DFT results

Calculations on a trigonal MoWC(11-20) slab (P3m1, no. 156) (film thickness 7.6 Å) with DFT (PBEsol) yield a density of states within about 0.2 eV of the Fermi energy of 0.720 states/eV per atom.
With DFT (PBEsol), we obtain for a monoclinic ordered Cd₀.₂₅Hg₀.₂₅Zn₀.₅S(010) slab (Cm, no. 8) (film thickness 7.9 Å) a computed VBM–CBM gap of 1.80 eV.
Calculations on a neutral Bᵢ center in AlB2-type zirconium boride (P6/mmm, no. 191) (24-atom cell, B-rich growth conditions) with PET-MAD-S 1.6 (machine-learned potential) yield an E_f of 5.68 eV.
Calculations on GeSb2Se2Te2 (R3m) with HSE06 hybrid DFT yield a computed direct gap E_g,dir of 0.488 eV.
Calculations on a neutral Na_Pt center (6-fold site) in hexagonal Pt₂NaSe₃ (P6₃mc, no. 186) (supercell of 24 atoms) with revTPSS (remark: doubtful: the moment doesn't fit the electron count, so bands are partly filled on this k-mesh) yield a net spin magnetic moment per cell of 0.777 μ_B and a largest local magnetic moment (spin contribution) of 0.194 μ_B.
Calculations on a sheet of beta-GaS (P63/mmc) (2 layers) with HSE06@PBE yield a computed VBM–CBM gap of 2.82 eV. Experimentally, GaS (beta-GaS, hexagonal layered, P63/mmc) has a band gap of 2.44 eV (few layers, 10.3 nm, spectroscopic imaging ellipsometry).
With r2SCAN meta-GGA, we obtain for Ti substituting for Hf in Hf2N2S (P-3m1) (1 in 12) a computed widest gap in the density of states around E_F of 1.002 eV and a computed E_LUMO − E_HOMO of 1.002 eV.
Calculations on the (110) surface of LiNiAl2 (Fm-3m) (6.2 Å film) with DFT (PBEsol) yield a work function Φ of 3.94 eV.
With HSE06@PBE, we obtain for a Bi_As center (site 2 of 3) in monoclinic AlGa₅P₃As₃ (Pm, no. 6) (1 in every 6 substituted) a computed widest gap in the density of states around E_F of 1.368 eV and a computed E_LUMO − E_HOMO of 1.368 eV.
With DFT (PBEsol), we obtain for a trigonal NiCo₂Si₆(11-20) slab (P-3m1, no. 164) (film thickness 3.8 Å) a surface formation energy of 1.80 J m-2.
Calculations on an ultrathin sheet of orthorhombic Sn₅MgO₆ (Pmm2, no. 25) (2-layer stack) with PBE+D3(BJ) yield a directionally averaged hole effective mass (harmonic mean) of 1.080 m₀.
With HSE06@PBE, we obtain for an orthorhombic ordered CdS₀.₈Se₀.₂(100) slab (Imm2, no. 44) (film thickness 4.2 Å) an E_vac − E_CBM of 3.64 eV.
Calculations on the (100) surface of α-MgH2 (P42/mnm) (9.0 Å film) with DFT (PBE) yield an ionization potential of 6.10 eV.
With PBE+D3(BJ), we obtain for a neutral V_Ta center (next to 3 S and 4 Se) in monoclinic Ta₂PdS₃Se₃ (Cm, no. 8) (supercell of 27 atoms) a density of states within about 0.4 eV of the Fermi energy of 0.258 states/eV per atom.
With DFT-LDA, we obtain for a NaCl-type cadmium(II) selenide(001) slab (film thickness 11.5 Å) (remark: doubtful: it includes the strain energy of another functional's geometry) a surface formation energy of 0.43 J m-2.
With DFT (PBEsol), we obtain for a C_N center (site 3 of 6) in trigonal AlGa₃In₂N₆ (P3m1, no. 156) (1 in every 24 substituted) (remark: doubtful) an energy of substitution of 3.20 eV.